Computed values

According to PBEsol, CoPO4 (Pnma) (remark: not the ground state; doubtful: the moment doesn't fit the electron count, so bands are partly filled on this k-mesh) has a largest on-site spin moment of 2.862 μB. Measurements on it find an ordered moment of 3.1 μB (for Co, neutron powder diffraction). According to HSE06, the (311) surface of Po (Pm-3m) (8.0 Å film) has a calculated VBM–CBM gap of 0.00 eV. In experiments on bulk Po (Pm-3m), the band gap is 0 eV (metallic, no gap). According to PET-OMAD-S+D3(BJ) (machine-learned potential), a two-dimensional crystal of AsSeCl (P3m1) (2 layers) has a cleaving energy of 0.50 J/m^2. According to r2SCAN, the (11-20) surface plane of AlCr2C (R-3m) (7.0 Å film) has an average DOS within approximately ±0.2 eV of the Fermi level of 0.479 states/eV per atom, a spin polarisation in the vicinity of the Fermi level of 20.75 % and a largest on-site spin moment of 2.701 μB. At the r2SCAN+rVV10 level, GaAg2PdY4 (R-3m) shows an average DOS within approximately ±0.4 eV of the Fermi level of 0.601 states/eV per atom. At the PBEsol level, the (10-10) surface plane of PuRb2Cl6 (P-3m1) (6.3 Å film) shows a magnetic moment of 0.44 μB/atom. According to HSE06, a neutral zirconium-on-titanium antisite in Ti2ZrHfN4 (R-3m) (32-atom cell) has an average DOS within approximately ±0.4 eV of the Fermi level of 0.305 states/eV per atom. According to LDA, a neutral scandium-on-silicon antisite (next to 6 Sc and 3 Zr) in ZrScSi (P-62m) (27-atom cell) has an average DOS within approximately ±0.4 eV of the Fermi level of 1.012 states/eV per atom. According to PBEsol, the (11-20) surface plane of CuAg3 (R-3m) (12.7 Å film) has a WF of 4.24 eV. According to r2SCAN+rVV10, substitutional phosphorus on the sulfur site (next to 3 Cd and 1 Mn) in MnCd4S5 (I-4) (1 in 15) has a net spin magnetization integrated over the cell of 14 μB and a largest on-site spin moment of 4.342 μB. At the HSE06+D3 level, a two-dimensional crystal of SnHfS4 (C2/c) (2 layers) shows an electron effective mass of 0.43 mₑ. According to HSE06, a neutral strontium vacancy defect in CuLaSrTe3 (P-1) (36-atom cell, from the pure elements) (remark: doubtful: it includes the strain energy of another functional's geometry) has a formation enthalpy of 5.37 eV. According to r2SCAN, Cr2C (Fddd) has an enthalpy of formation of 0.25 eV per atom. At the HSE06 level, the (11-20) surface plane of Al3InP2Sb2 (R3m) (6.3 Å film) shows a mean nearest-neighbour (NN) spacing of 2.477 Å, a height difference between the highest and lowest nuclei in the film of 4.979 Å and a min. internuclear distance of 2.311 Å. According to r2SCAN, substitutional copper on the iron site in tetrataenite (FeNi) (1 in 16) has a lattice parameter a of 2.521 Å, a c lattice constant of 3.510 Å, a mean dopant–neighbour distance over the 12 closest atoms of 2.502 Å and a ΔV/V (per-atom volumes) of -0.023 %. At the PET-OMAD-S (machine-learned potential) level, Be substituting for Pd in PdSe2 (Pa-3) (1 in 16) shows a ΔE_sub of 0.27 eV.